Computed values

r2SCAN gives Mg2ZnO3 (Immm) a static dielectric constant κ of 13.3.

PET-OMAD-S (machine-learned potential) gives Zn5Se3Te2 (C2/m) a minimum optical phonon frequency ω_min at the Γ point (imaginary modes negative) of 10.07 cm⁻¹.

PBEsol predicts that orthorhombic BeSiN2 (Pna21) (-1.6% biaxial strain in the (001) plane) has a minimum optical phonon frequency ω_min at the Γ point (imaginary modes negative) of 285.6 cm⁻¹, a direction-averaged optical dielectric constant of 4.594 and an isotropically averaged refractive index n(λ → ∞) of 2.143.

HSE06 predicts that CsYIn2Br5Cl (P1) has a longitudinal sound velocity v_l (polycrystalline) of 1.938 km/s, a transverse acoustic velocity v_T in polycrystalline form of 0.687 km/s and a Debye temperature derived from elastic moduli of 66.93 K.

r2SCAN predicts that Na2RaSnSe4 (I-42m) has a m_e* of 0.28 m0.

HSE06 gives calcite (CaCO3) (biaxial ε_∥ = +2.25%, (10-10) plane) a calculated minimum direct band gap of 7.192 eV.

r2SCAN gives TiNiIn5 (P4/mmm) a calculated E_g of 0.00 eV.

PBEsol gives TiRuSi (P-62m) (same cell size and shape as TiCoSi) a density of states within about 0.2 eV of the Fermi energy of 0.527 states/eV per atom.

r2SCAN gives ScAlO3 (R-3) an elastic constant C33 of 349.2 GPa, an elastic constant C44 of 113.3 GPa, a ν (Hill average) of 0.288, a longitudinal sound velocity v_l (polycrystalline) of 9.541 km/s, a transverse acoustic velocity v_T in polycrystalline form of 5.204 km/s and a Debye temperature derived from elastic moduli of 800.3 K. As measured, ScAlO3 (Pnma) has a longitudinal speed of sound of 9.25 km/s (polycrystal, bulk density 4.15 g/cm3) and a transverse speed of sound of 4.86 km/s (polycrystal, bulk density 4.15 g/cm3).

AM05 gives Bi2Se3 (P21/m) (biaxial ε_∥ = -4.5%, (100) plane) a calculated E_g of 0.97 eV. In experiments on unstrained Bi2Se3 (tetradymite, R-3m), the band gap is 0.27 eV (298 K).

r2SCAN predicts that Ta4CSb2P (P-3m1) has a formation energy of -0.31 eV atom⁻¹.

PBEsol predicts that antifluorite Li2O has a unit-cell edge length a of 4.586 Å, a density ρ of 2.058 g/cm3, a mean NN distance of 1.986 Å, a shortest O nearest-neighbour distance of 1.986 Å and a distance from oxygen to the furthest atom in its first coordination sphere of 1.986 Å. Experimentally, it has a = 4.606 Å (neutron scattering) and a density of 2.013 g/cm³ (given as specific gravity).

optB88-vdW predicts that Hf2C (P-3m1) has a V/N of 16.4 Å^3/atom.

PBEsol+D3 predicts that K2AuH5 (I4mm) has a calculated E_g of 1.51 eV.

r2SCAN predicts that Ta2O5 (C2/m) (remark: doubtful: a label or description may not fit the structure that was computed) has a V/N of 17.5 Å^3/atom. As measured, Ta2O5 (Pmmm) has a volume of 12.73 Å³/atom (diffraction).

r2SCAN predicts that TiSiO4 (P63mc) (remark: doubtful) has a hole effective mass m_h* harmonically averaged over directions of 1.804 m0.

PET-OMAD-S (machine-learned potential) predicts that Ga4AlAsBi4 (R3m) has a G_VRH of 19.64 GPa, an isotropic Young's modulus in the Voigt–Reuss–Hill (VRH) scheme of 51.17 GPa, an elastic constant C11 of 71.54 GPa, an elastic constant C12 of 30.78 GPa, an elastic constant C13 of 24.67 GPa and an elastic constant C33 of 85.17 GPa.

r2SCAN gives NbVO5 (P4/nmm) (P = 3 GPa) a V/N of 13.0 Å^3/atom.

PBEsol+DMFT gives Hf2Ru6C (Fm-3m) a largest long-lived d-shell local moment in the paramagnetic state of 0.103 μB, a maximum short-time (τ = 0) d-shell moment of 1.521 μB and a quasiparticle mass enhancement of 1.149.

r²SCAN+SOC gives CaLaRu2Sn2 (P4mm) (biaxial ε_∥ = +3%, (001) plane) a density of states within about 0.2 eV of the Fermi energy of 0.554 states/eV per atom, an E(ε) − E(0) of 24.07 meV per atom and an avg. in-plane stress (+ = tension) of 5.078 GPa.

r2SCAN predicts that WRh3 (Pm-3m) has a formation energy of -0.23 eV atom⁻¹.

PET-OMAD-S (machine-learned potential) predicts that Pt2AgAu5 (I4/mmm) (-1% strain applied along the [110] axis) has a minimum optical phonon frequency ω_min at the Γ point (imaginary modes negative) of 66.54 cm⁻¹.

r2SCAN gives NbRu3Si2 (P4/mmm) a formation energy of -0.56 eV atom⁻¹.

HSE06+D3(BJ) gives HfZrTiTe6 (P312) a V/N of 26.8 Å^3/atom.

rVV10 gives HfSH2 (R-3m) a V/N of 12.2 Å^3/atom.

SevenNet-0 (machine-learned potential) gives Na2Ti2O5 (C2/m) a V/N of 14.2 Å^3/atom.

PET-MAD-S 1.6 (machine-learned potential) predicts that MoIr3 (P63/mmc) (+2.4% (11-20) biaxial strain, out-of-plane dimension fixed) (remark: without LO-TO splitting) has a highest phonon wavenumber at q = 0 (without LO–TO splitting) of 179 cm⁻¹.

r2SCAN predicts that TeSe3 (R-3c) has a calculated E_g of 0.00 eV.

SCAN+rVV10 gives Cs2AuCl (Cmcm) a m_e* of 0.72 m0.

PBEsol predicts that PbTi2SnO6 (Amm2) (biaxial ε_∥ = +1.2%, (001) plane) has a V/N of 12.9 Å^3/atom.

r2SCAN predicts that Sn2SiGe3 (Cm) (remark: without LO-TO splitting) has a highest phonon wavenumber at q = 0 (without LO–TO splitting) of 376 cm⁻¹.

r2SCAN gives Cd5S2Se3 (Imm2) a formation energy of -0.78 eV atom⁻¹.